Task: estimate the DFT-PBEsol result for GeSi10C (P3m1).
Answer: B_0 96 GPa

Q: What does DFT-r2SCAN give for InAl2N3 (I-4m2) (+1.5% uniaxial strain along [110])?
A: The cell parameter a is 3.245 Å, the lattice parameter c is 13.70 Å, the crystallographic density D_x is 4.856 g/cm3, the mean nearest-neighbor separation is 1.949 Å, the minimum first-shell distance around Al is 1.908 Å and the longest Al–neighbour distance in the first coordination sphere is 1.920 Å.

Q: What does MEAM (force field) give for α′-CoFe ((110) plane strained biaxially by +1.2%)?
A: The cell volume per atom is 11.9 Å3/atom.
When unstrained CoFe (Pm-3m) is measured, the volume is 11.66 Å³/atom (diffraction).

Q: What does MACE-MPA-0 (machine-learned potential) give for Rb₆OTe₂ (Fm3̄m, No. 225)?
A: The formation energy from the elements is -1.02 eV atom⁻¹.

Q: What does HSE12 give for RbKCd2As2 (P-3m1)?
A: The calculated energy gap is 0.73 eV.

Q: What does DFT (LDA) give for intermetallic Ga₃Al₅ (Cmmm, No. 65)?
A: The cell volume per atom is 16.3 Å3/atom.

Q: What does SevenNet-0 (machine-learned potential) give for cadmium zirconium oxide (Cd₂ZrO₄) (Imma, No. 74)?
A: The frequency of the lowest Γ-point optical mode (negative values denote imaginary frequencies) is 50.83 cm⁻¹.

Q: What does PET-MAD-S 1.6 (machine-learned potential) give for Zr2InC (R3m)?
A: The frequency of the lowest Γ-point optical mode (negative values denote imaginary frequencies) is 68.36 cm⁻¹.